First-principles data

compound  space group  functional  volume per atom [Å³ per atom]  expt.
CsCl-type ScRu  -  vdW-DF-cx  15.9  volume = 16.43 Å³/atom (diffraction)
copper thiocyanate (CuSCN)  Pbca  BEEF-vdW  17.4  volume = 16.53 Å³/atom (diffraction)